According to PBE, CuFeP [P-62m] has a net magnetic moment μ of 0.63 μB/atom.

According to HSE06, a nanosheet of CdMnCl4 (+2.4% in-plane biaxial strain) has a net magnetic moment μ of 0.83 μB/atom.

According to LDA, ReAu2Cl6 [R-3] (remark: not the ground state) has a net magnetic moment μ of 0.09 μB/atom.

According to PBEsol, PbTi2ZrO6 [R32] has a net magnetic moment μ of 0.18 μB/atom.

At the LDA level, IrCo [R-3m] (remark: not the ground state) shows a net magnetic moment μ of 0.69 μB/atom.

At the PBE level, Zr4Co2Cd5 [P2/m] shows a net magnetic moment μ of 0.00 μB/atom.

At the PBEsol level, NaLiMn4S8 [F-43m] (-1% equibiaxial strain in (110)) shows a net magnetic moment μ of 0.71 μB/atom.

According to WC, Zn2MnGe2 [Imm2] has a net magnetic moment μ of 0.58 μB/atom.

According to PBE+U, Pb2CoZnO4 [P4/mmm] has a net magnetic moment μ of 0.34 μB/atom.

At the RPBE level, Fe3Co4Pt [I4/mmm] shows a net magnetic moment μ of 1.88 μB/atom.

According to PBEsol, sodium nickel oxide [P21/c] (+3% (001) biaxial strain, out-of-plane dimension fixed) has a net magnetic moment μ of 0.25 μB/atom.

According to PBE, a nanosheet of HfVS4 (-1.6% in-plane uniaxial strain perpendicular to the shortest lattice vector) has a net magnetic moment μ of 0.17 μB/atom.

Measurements on unstrained CoFe (Pm-3m) find a saturation moment per atom of 2.4 μB (nearly complete atomic order). At the PBEsol level, CoFe [Pm-3m] (+2% [111] uniaxial strain) shows a net magnetic moment μ of 2.22 μB/atom.

According to PBEsol, PdNi4 [R-3m] (FM) has a net magnetic moment μ of 0.58 μB/atom.

At the PBEsol level, Bi2RuFeO6 [R3] (+6.75% shear strain between [1-100] and [0001]) shows a net magnetic moment μ of 0.38 μB/atom.

At the LDA level, MnFe2Ni3 [P4/mmm] shows a net magnetic moment μ of 0.93 μB/atom.

In the lab, unstrained MnFe2Al (Fm-3m) shows a saturation moment per atom of 0.33 μB (spontaneous magnetisation). According to LDA, MnFe2Al [I4/mmm] (+0.75% equibiaxial strain in (100)) has a net magnetic moment μ of 0.00 μB/atom.

According to r2SCAN, VSnPtSe6 [P3m1] (+2% (0001) biaxial strain, out-of-plane dimension fixed) has a net magnetic moment μ of 0.14 μB/atom.

At the r2SCAN level, TiCr3O6 [R3] (remark: doubtful) shows a net magnetic moment μ of 0.20 μB/atom.

At the r2SCAN level, Cr5Ag7O12 [C2] shows a net magnetic moment μ of 0.62 μB/atom.

At the PBE+U level, Eu3CdNb2O9 [P-3m1] shows a net magnetic moment μ of 1.40 μB/atom.

At the LAK level, MgFeO3 [R-3] shows a net magnetic moment μ of 0.40 μB/atom.

According to PBEsol, NiZnTi2O6 [R3] (-3% [1-100] uniaxial strain) has a net magnetic moment μ of 0.20 μB/atom.

At the PW91 level, TiFeH2 [Pmma] shows a net magnetic moment μ of 0.28 μB/atom.